Cs<sub>4</sub>H<sub>3</sub>Br (space group Pmmm) by HSEsol (remark: doubtful) => m<sub>e</sub>* 0.61 mₑ
LaAl<sub>3</sub>Si (space group I4mm), neutral Al vacancy (V<sub>Al</sub>) (4-fold site), 25-atom cell by r2SCAN => N(E) within ~0.4 eV of E<sub>F</sub> 0.440 states/eV per atom
GaAl<sub>6</sub>BN<sub>8</sub> (space group F-43m) by GW (G₀W₀@r2SCAN) => calculated maximum bandgap in the neighbourhood of the Fermi energy 4.738 eV, calculated HOMO-LUMO energy gap ΔE<sub>HL</sub> 4.738 eV
Rh<sub>3</sub>Pt<sub>5</sub> (space group C2), neutral Pt vacancy (V<sub>Pt</sub>) (next to 8 Pt and 4 Rh), 32-atom cell by r2SCAN => N(E) within ~0.4 eV of E<sub>F</sub> 1.498 states/eV per atom
Ba2Cu2CoO2S2 (space group I4/mmm) by HSE06 => maximum local spin moment 2.640 Bohr magnetons [measured: ordered moment = 4.45 μB (for Co, powder neutron diffraction)]
Cd<sub>2</sub>HgZn<sub>3</sub>Se<sub>6</sub> (space group Cm), neutral Hg-on-Cd antisite defect (Hg<sub>Cd</sub>) (site 1 of 2), 36-atom cell by HSE06 => calculated maximum bandgap in the neighbourhood of the Fermi energy 1.344 eV, calculated HOMO-LUMO energy gap ΔE<sub>HL</sub> 1.344 eV
MgCdZn<sub>3</sub>Te<sub>5</sub> (space group Imm2) by PBEsol => calculated maximum bandgap in the neighbourhood of the Fermi energy 1.201 eV, calculated HOMO-LUMO energy gap ΔE<sub>HL</sub> 1.201 eV
MoCo<sub>2</sub>Al(110) (space group P4/mmm), 3.8 Å film by LDA => calculated bandgap energy 0.00 eV
BaIn2Te4 (space group P4/nbm), (101) surface, 8.1 Å film by HSE06 => electron affinity χ 3.78 eV
TiRhGe, slab cut parallel to the (11-20) plane, about 9 Å thick (on the ordered crystal's own axes) by PBEsol => N(E) within ~0.2 eV of E<sub>F</sub> 0.828 states/eV per atom
Zr<sub>3</sub>Ir<sub>2</sub>RhAl<sub>3</sub>(10-10) (space group P-62m), 12.2 Å film by MACE-MPA-0 (machine-learned potential) => specific surface energy 1.92 J m⁻²
MnAu<sub>3</sub>(0001) (space group P6<sub>3</sub>/mmc), 4.7 Å film by r2SCAN (remark: not the ground state; doubtful) => DOS spin polarization near E<sub>F</sub> -12.98 %
La<sub>2</sub>ZnSi(010) (space group P2<sub>1</sub>/m), 6.2 Å film by r2SCAN+SOC => N(E) within ~0.2 eV of E<sub>F</sub> 0.945 states/eV per atom
Nb<sub>3</sub>TiC<sub>2</sub>Ge<sub>2</sub> (space group P3m1) by r2SCAN+SOC => N(E) within ~0.4 eV of E<sub>F</sub> 0.445 states/eV per atom
La2TiRh4Si3 (space group C222), Al substituting for Si (5-fold site), 1 in 9 by r2SCAN => cell length a 5.895 Å, unit-cell parameter b 5.899 Å, lattice constant c 10.37 Å, mean distance between the dopant and its 5 nearest neighbours 2.504 Å, lattice volume change on a per-atom basis 0.703 %
A15 V<sub>3</sub>Sb, As replacing Sb (As<sub>Sb</sub>), 1 in 8 by r2SCAN => N(E) within ~0.4 eV of E<sub>F</sub> 0.696 states/eV per atom
chalcopyrite copper indium sulfide, As replacing Cu (As<sub>Cu</sub>), 1 in 8 by r2SCAN+D4 => substitutional energy 2.72 eV
SrGa<sub>5</sub>(11-20) (space group P6/mmm), 11.4 Å film by r2SCAN+SOC (remark: doubtful) => N(E) within ~0.2 eV of E<sub>F</sub> 0.446 states/eV per atom
potassium hydrosulfide(11-20) (space group R3m), 12.3 Å film by r2SCAN => specific surface energy 0.25 J m⁻²
CaPb<sub>2</sub>Br<sub>6</sub> (space group C2/m) by LDA (remark: without LO-TO splitting) => highest-frequency Γ mode without LO–TO splitting 232 cm-1
KBa3Ru2O9 (space group P-3m1), P substituting for O (5-fold site), 1 in 18 by HSE06 (remark: not the ground state; doubtful: it includes the strain energy of another functional's geometry) => substitutional energy 3.57 eV
Li<sub>8</sub>Te<sub>3</sub>SeO<sub>16</sub> (space group P2) by HSE06 => calculated bandgap energy 3.93 eV
Y6GaSn2 (space group P-62m), (10-10) surface, 7.1 Å film by PBEsol => N(E) within ~0.2 eV of E<sub>F</sub> 1.668 states/eV per atom
Ga<sub>3</sub>BAs<sub>4</sub> (space group P1), neutral As-on-Ga antisite defect (As<sub>Ga</sub>) (site 2 of 3), 32-atom cell by r2SCAN+D3(BJ) => calculated maximum bandgap in the neighbourhood of the Fermi energy 0.374 eV, calculated HOMO-LUMO energy gap ΔE<sub>HL</sub> 0.039 eV